First-principles data

CNbTa (P-3m1, #164), 2 + 2 superlattice
functional: DFT (PBEsol)
ρλ perpendicular to the c-axis: 27.42 10⁻¹⁶ Ω m²
c-axis resistivity scaling figure of merit (ρ_0λ): 26.67 10⁻¹⁶ Ω m²
Hill-averaged Poisson ratio: 0.302
aggregate compressional wave velocity V_P: 5.939 km/s
transverse wave speed c_T in a polycrystalline solid: 3.164 km/s
Debye temperature Θ_D from the average sound velocity: 439.7 K

CaSb2Zn2 (P-3m1, #164), at 6 GPa
functional: PET-MAD-S 1.6 (machine-learned potential)
volume per atom: 22.9 Å³ per atom
observed: CaSb2Zn2 (P-3m1) at ambient pressure: volume 25.50 Å³/atom (diffraction)

layered LiO2Rh (R-3m, #166)
functional: DFT (PBEsol)
volume per atom: 9.3 Å³ per atom

Al2TaTi (P4/mmm, #123)
functional: DFT (PBEsol)
lowest ω_opt(Γ) (< 0 if imaginary): 132.9 1/cm
phonon-induced electrical resistivity parallel to the basal plane at room temperature: 15.83 μΩ·cm
phonon-limited electrical resistivity ρ_c at room temperature: 16.90 μΩ·cm
electron-phonon coupling strength λ: 0.383
electronic MFP λ_e (T = 300 K): 6.929 nm

CsCl-type AlRu
functional: DFT-LDA
volume per atom: 12.9 Å³ per atom
observed: volume 13.39 Å³/atom (diffraction)

CaI2 (Pnnm, #58)
functional: PBE0@PBE
calculated bandgap energy: 5.43 eV
observed: CaI2 (P-3m1): band gap 6.0 eV

EuGe2-type CaSi2 (P-3m1, #164)
functional: DFT (PBEsol)
density of states N(E) averaged over approximately E_F ± 0.2 eV: 0.197 states/eV per atom
mean Fermi speed: 6.495 10⁵ m/s
ħω_p (directional average): 3.358 eV
Drude plasma frequency for light polarized in the basal plane: 3.650 eV
bare c-axis plasma frequency ω_p,c: 2.681 eV
direction-averaged ρλ: 30.63 10⁻¹⁶ Ω m²

AlCu (P4/mmm, #123)
functional: r2SCAN meta-GGA
volume per atom: 13.0 Å³ per atom
observed: AlCu (C2/m): volume 14.03 Å³/atom (diffraction)

AlNTi2 MAX phase, +1% biaxial strain in the (0001) plane
functional: r2SCAN meta-GGA
calculated bandgap energy: 0.00 eV
observed: unstrained AlNTi2 (MAX phase, P63/mmc): band gap 0 eV (a metal, no gap)

N3Nb2Ti (P-6m2, #187)
functional: DFT (PBEsol)
mass per unit volume: 7.420 g/cm3
mean nearest-neighbour (NN) spacing: 2.179 angstrom
a: 2.917 angstrom
length of lattice vector c: 8.374 angstrom
avg. NN distance at the Ti site (6 neighbors): 2.164 angstrom

zinc blende BeSe (F-43m, #216)
functional: HSE06 hybrid DFT
calculated direct band gap: 5.490 eV
observed: smallest direct gap 5.5 eV (zincblende, direct gap at zone centre)

B1 ClNa
functional: DFT-LDA
K_0: 32 GPa
observed: bulk modulus 24 GPa (ClNa structure, 298 K, adiabatic)

rock salt ILi
functional: DFT (PBEsol)
mass per unit volume: 4.324 g/cm3
mean nearest-neighbour (NN) spacing: 2.951 angstrom
a: 5.902 angstrom
avg. NN distance at the Li site (6 neighbors): 2.951 angstrom
observed: density 4.076 g/cm³ (cubic), a = 6.026 Å (α, NaCl type, 298 K)

C2NbTa (P4/mmm, #123)
functional: PET-MAD-S 1.6 (machine-learned potential)
volume per atom: 11.2 Å³ per atom

tetragonal GeO2
functional: PET-OMAD-S (machine-learned potential)
stiffness matrix element C44: 145.7 GPa
highest phonon frequency at q = 0 for the cell used in the calculation: 810.3 1/cm
Hill-averaged Poisson ratio: 0.260
aggregate compressional wave velocity V_P: 8.082 km/s
transverse wave speed c_T in a polycrystalline solid: 4.604 km/s
Debye temperature Θ_D from the average sound velocity: 721.4 K
observed: C44 161.5 GPa (single crystal, ultrasonics), Poisson's ratio 0.26 (tetragonal, isotropic average), longitudinal speed of sound 8.56 km/s (rutile, 293 K, Hill average of single-crystal elastic constants, ultrasonic pulse), transverse speed of sound 4.85 km/s (rutile, polycrystal), Debye temperature 870 K (tetragonal)

CVW (Pmn21, #31)
functional: PW91
remark: doubtful: it includes the strain energy of another functional's geometry
ΔE_f: -0.35 eV/atom